We ran PET-OMAD-S (machine-learned potential) on WMo3Te4SSe3 in Pm (remark: doubtful: it includes the strain energy of another functional's geometry) and found that its E_f is -0.46 eV/atom. We ran DFT-PBE on HfTa2Nb3N6 in No. 8 and found that its average distance from Nb to its 6 nearest neighbors is 2.255 Å and its average distance from Ta to its 6 nearest neighbors is 2.209 Å. When Ga on the Al site in theta-Al2Cu in No. 140 (1-in-16 replacement) is calculated with DFT (LDA) (remark: doubtful: it includes the strain energy of another functional's geometry), the ΔE_sub is 0.19 eV. We ran DFT-PBEsol on Zn on the Au site (site 1 of 3) in AuCuSn2 in No. 146 (1-in-6 replacement) and found that its N(E) within ~0.4 eV of EF is 0.347 states/eV per atom. We ran DFT-r2SCAN on MnFe3 in No. 123 and found that its N(E) within ~0.4 eV of EF is 0.617 states/eV per atom, its spin polarization near the Fermi level is 24.62 % and its maximum local spin moment is 2.632 μ_B. We ran PBE+D3(BJ) on the (001) facet of Li2AgSn2 in No. 141 (slab thickness = 19.8 Å) and found that its vacuum work function is 3.90 eV. We ran RPBE on neutral Si on the Ge site (site 7 of 10) in ordered Ge0.625Si0.375 in No. 1 (32-atom supercell, Si-rich conditions) (remark: doubtful: it includes the strain energy of another functional's geometry) and found that its formation enthalpy is 0.01 eV. When a neutral missing C atom in HfZrCN in No. 156 (supercell size: 36 atoms) is calculated with DFT-PBE, the N(E) within ~0.4 eV of EF is 0.280 states/eV per atom. We ran DFT (LDA) on Ge2Sb2Se5 in No. 164 (remark: without LO-TO splitting) and found that its ω_max(Γ) is 211 1/cm. When Ba2SnTiO6 in No. 99 is calculated with RPBE (remark: doubtful: it includes the strain energy of another functional's geometry), the E_f is -2.43 eV/atom. We ran DFT-PBEsol on Mn2AlB2 MAB phase in No. 65 and found that its unit cell dimension a is 2.876 Å, its unit-cell parameter b is 11.02 Å, its unit-cell edge length c is 2.804 Å, its ρ_calc is 5.922 g/cm3, its mean distance to the closest neighbouring atom is 1.996 Å and its separation of the closest pair of atoms is 1.739 Å. Measurements on it find a = 2.922, b = 11.072, c = 2.897 Å (powder XRD, on the paper's own axes). We ran PET-MAD-S 1.6 (machine-learned potential) on the (10-10) facet of Ta2TiC3 in No. 164 (slab thickness = 8.1 Å) and found that its surface energy σ is 4.04 J m-2. When a neutral native B interstitial in Rh5PtB6 in No. 155 (supercell size: 24 atoms) is calculated with DFT-PBEsol, the greatest distance moved by any host atom is 0.190 Å. We ran HSEsol on Ca2AsCl in P3m1 (under +1.5% of biaxial strain in the (0001) plane (on the ordered crystal's own axes)) and found that its calculated widest band gap in the vicinity of the Fermi level is 2.417 eV and its calculated E_gap (HOMO-LUMO) is 2.417 eV. When HfMoCo2Si2 in No. 31 is calculated with DFT-r2SCAN (remark: doubtful: it includes the strain energy of another functional's geometry), the E_f is -0.65 eV/atom. When ordered GeS0.75Se1.25 in No. 5 is calculated with GLLB-SC (remark: doubtful), the hole effective mass mh* harmonically averaged over directions is 0.715 mₑ. We ran MACE-MPA-0 (machine-learned potential) on the (11-20) surface of Si5CGe4 in R3m (5.6 Å film) and found that its surface energy σ is 0.73 J m-2. When the (10-10) facet of NaBaBi in No. 189 (slab thickness = 7.4 Å) is calculated with HSE06@PBE, the calculated band-gap energy is 0.70 eV. We ran RPBE on AlSb in F-43m and found that its V/N is 30.7 Å³/atom. As measured, it has a volume of 28.86 Å³/atom (diffraction). When the (110) facet of Hf3TiCN3 in No. 99 (slab thickness = 4.5 Å) is calculated with DFT-PBE, the mean distance to the closest neighbouring atom is 2.155 Å, the distance between the top and bottom atomic planes of the slab is 2.367 Å and the separation of the closest pair of atoms is 2.129 Å. When Al substituting for Pb in a sheet of PbO (25% Al) is calculated with DFT-r2SCAN (remark: doubtful), the conduction band minimum below the vacuum level is 1.84 eV. We ran MACE-MPA-0 (machine-learned potential) on AgCoAl in No. 107 and found that its V/N is 14.1 Å³/atom. When the (110) facet of Ti2AgIn in No. 99 (slab thickness = 9.3 Å) is calculated with DFT (LDA), the mean distance to the closest neighbouring atom is 2.671 Å, the distance between the top and bottom atomic planes of the slab is 7.811 Å and the separation of the closest pair of atoms is 2.559 Å. When Si3Ge2Sn in P3m1 is calculated with DFT-PBEsol (remark: doubtful), the elastic stiffness c44 is 41.71 GPa, the ν_VRH is 0.262, the HV (empirical estimate) is 6.161 GPa, the polycrystalline longitudinal sound velocity is 5.519 km/s, the polycrystalline transverse sound velocity is 3.136 km/s and the ΘD (elastic) is 363.8 K.